Computed values

HfSiC$_{2}$ (P-4m2) (+1.5% equibiaxial strain in (001)) was studied in LAK, where its atomic volume equals 13 Å³ per atom.

Within PBEsol, HfZrN$_{2}$ (P4/mmm) is found to have an atomic volume of 12 Å³ per atom.

SnSi$_{3}$ (P3m1) was studied in PET-OMAD-S (machine-learned potential), where its atomic volume equals 23 Å³ per atom.

When YHg (Pm-3m) is measured, the volume is 24.96 Å³/atom (diffraction). Within PBEsol, YHg (Pm-3m) is found to have an atomic volume of 25 Å³ per atom.

Al$_{2}$PAs (P-4m2) (+4.5% equibiaxial strain in (001)) was studied in PET-MAD-S 1.6 (machine-learned potential), where its atomic volume equals 23 Å³ per atom.

When CaCd2As2 (P-3m1) is measured, the volume is 23.99 Å³/atom (diffraction). CaCd2As2 (P-3m1) was studied in PBE, where its atomic volume equals 25 Å³ per atom.

Within PBEsol, TiWSi (P3m1) is found to have an atomic volume of 16 Å³ per atom.

When Li2Te (Fm-3m) is measured, the volume is 22.93 Å³/atom (diffraction). Within PBEsol, antifluorite Li$_{2}$Te (Fm-3m) is found to have an atomic volume of 22 Å³ per atom.

Within PET-MAD-S 1.6 (machine-learned potential), D022 NbAl$_{3}$ (under uniaxial strain of -1% in the [110] direction) is found to have an atomic volume of 16 Å³ per atom.

In the lab, AuGa2 (Fm-3m) shows a volume of 18.57 Å³/atom (diffraction). AuGa2 (Fm-3m) was studied in r2SCAN, where its atomic volume equals 19 Å³ per atom.

In experiments on MgTe (P63mc), the volume is 33.00 Å³/atom (diffraction). Within PET-MAD-S 1.6 (machine-learned potential), MgTe (F-43m) is found to have an atomic volume of 34 Å³ per atom.

As measured, SiO2 (P3121) has a volume of 12.56 Å³/atom (diffraction). α-quartz SiO2 (P3121) was studied in Vashishta (force field), where its atomic volume equals 13 Å³ per atom.

Within LDA, Ga$_{3}$AlSb$_{4}$ (R3m) is found to have an atomic volume of 28 Å³ per atom.

As measured, Ca2Bi (I4/mmm) has a volume of 30.71 Å³/atom (diffraction). Ca$_{2}$Bi (I4/mmm) was studied in PBEsol, where its atomic volume equals 32 Å³ per atom.

MgSnO$_{2}$ (R3m) was studied in PBEsol, where its atomic volume equals 15 Å³ per atom.

As measured, unstrained NbC (Fm-3m) has a volume of 11.16 Å³/atom (diffraction). Within r2SCAN, rock-salt NbC (+1.6% equibiaxial strain in (111)) is found to have an atomic volume of 11 Å³ per atom.

In experiments on Ti3Sb (Pm-3n), the volume is 17.76 Å³/atom (diffraction). Within RPBE, A15 Ti$_{3}$Sb is found to have an atomic volume of 18 Å³ per atom.

Within RPBE+D3, MgSnP (P4/nmm) is found to have an atomic volume of 23 Å³ per atom.

In2AlP3 (I-4m2) was studied in GFN1-xTB (tight binding), where its atomic volume equals 25 Å³ per atom.

When NaCl (Fm-3m) at ambient pressure is measured, the volume is 22.42 Å³/atom (295 K, diffraction). rock-salt NaCl (P = 2 GPa) was studied in PET-MAD-S 1.6 (machine-learned potential), where its atomic volume equals 21 Å³ per atom.

Zr$_{2}$RuC (P6$_{3}$/mmc) was studied in r2SCAN, where its atomic volume equals 16 Å³ per atom.

K$_{2}$CuP (Cmcm) was studied in WC, where its atomic volume equals 25 Å³ per atom.

Ge$_{2}$SiC (P-4m2) (+1.5% equibiaxial strain in (001)) was studied in PBEsol, where its atomic volume equals 17 Å³ per atom.

Within PBEsol, InAlN$_{2}$ (R-3m) is found to have an atomic volume of 10 Å³ per atom.

Experimentally, HgS (F-43m) has a volume of 25.05 Å³/atom (diffraction). Within Stillinger-Weber (force field), beta-HgS is found to have an atomic volume of 25 Å³ per atom.

When BaTe (Fm-3m) is measured, the volume is 42.62 Å³/atom (diffraction). NaCl-type BaTe was studied in PBEsol, where its atomic volume equals 42 Å³ per atom.

Within PBE+D3(BJ), CdZnSe2 (P-4m2) is found to have an atomic volume of 25 Å³ per atom.

Zn$_{2}$C (Fm-3m) was studied in PBE+D3(BJ), where its atomic volume equals 11 Å³ per atom.

zinc-blende AlP (F-43m) (+1% equibiaxial strain in (001)) was studied in PBEsol, where its atomic volume equals 21 Å³ per atom.

Within PBE, Ti$_{2}$CN (P4/mmm) is found to have an atomic volume of 10 Å³ per atom.

Experimentally, NaNCO (R3m) has a volume of 13.93 Å³/atom (diffraction). NaNCO (R3m) was studied in PBEsol, where its atomic volume equals 14 Å³ per atom.

Within PET-OMAD-S (machine-learned potential), BSb (F-43m) is found to have an atomic volume of 18 Å³ per atom.